DFT results

Within r2SCAN+rVV10, KAlSn5 (space group P1) is found to have a volume of 32.4 Å³ per atom.
chalcopyrite CaGeN2 was studied in r²SCAN, where its theoretical band gap equals 3.29 eV.
monoclinic VO2F (space group Cc, #9) was studied in r2SCAN+U, where its electronic permittivity equals 4.87, its lowest optical vibration equals 86 cm⁻¹, its highest vibration at Γ, with the longitudinal shift equals 1049 cm⁻¹, its largest principal refractive index equals 2.49 and its largest principal Born charge of V equals 7.85 e.
Within anisotropic Eliashberg theory in r2SCAN, Sc4ZrP5 (space group Immm) is found to have a superconducting temperature by anisotropic Eliashberg theory in r2SCAN, with any correction for spin-orbit coupling of 0.0 K.
orthorhombic Pb2Sb2O7 (space group Ima2, #46) was studied in r²SCAN, where its net magnetic moment equals 0.00 μB per atom.
orthorhombic Li2Ge2S5 (space group Imm2, #44) was studied in HSE, where its theoretical least direct gap equals 2.31 eV and its theoretical band gap with spin-orbit coupling equals 2.31 eV.
Within r2SCAN+U, orthorhombic CoNi2CsO6 (space group Cmcm, #63) is found to have a volume of 14.3 Å³ per atom.
trigonal Ti2Bi2O7 (space group P32, #145) was studied in r2SCANh, where its electronic permittivity equals 5.96, its lowest optical vibration at Γ equals 17 cm⁻¹ and its highest vibration at Γ, with the longitudinal shift equals 813 cm⁻¹.
orthorhombic Al3GaLiP3S2 (space group Cmc21, #36) was studied in r2SCANh, where its theoretical band gap equals 2.96 eV.
Ni5Ge3 (space group P-62m) was studied in r²SCAN, where its volume equals 12.3 Å³ per atom.
Within r2SCAN+U, tetragonal RhCrZnO4 (space group P4122, #91) is found to have a volume of 10.7 Å³ per atom.
Al4As2S3 (space group Pna21) was studied in r2SCAN+rVV10, where its shear modulus equals 31 GPa and its Young's modulus equals 76 GPa.
an orthorhombic Ge3SiO8(010) slab (space group Immm, #71) was studied in r²SCAN, where its surface energy equals 1.16 J/m².
Within r²SCAN, MgCo6Si6 (space group P6/mmm) is found to have a density of 6.01 g/cm³, an energy above competing phases of 108 meV/atom, a cohesive energy of 4.80 eV/atom and a states at Fermi level of 0.32 per eV per atom.
Within HSE06+D3, CdI2-type SiS2 is found to have a highest vibration at Γ, without the longitudinal shift, in HSE06 of 600 cm⁻¹, a share of the strongest infrared line in the strength of all, in HSE06 of 94 %, a strength of the strongest infrared line in HSE06 of 1791 km/mol per formula unit, a strength per volume of all the infrared lines in HSE06 of 36.97 km/mol per Å³ and a frequency of the strongest infrared line in HSE06 of 381 cm⁻¹. Measurements on SiS2 (bulk chain structure of edge-sharing tetrahedra, Ibam) find a highest zone-centre phonon of 630 cm⁻¹ (Raman).
Pb3GeTe3S (space group R3m) was studied in r2SCAN+rVV10, where its density equals 7.16 g/cm³, its energy above competing phases equals 73 meV/atom and its cohesive energy equals 3.37 eV/atom.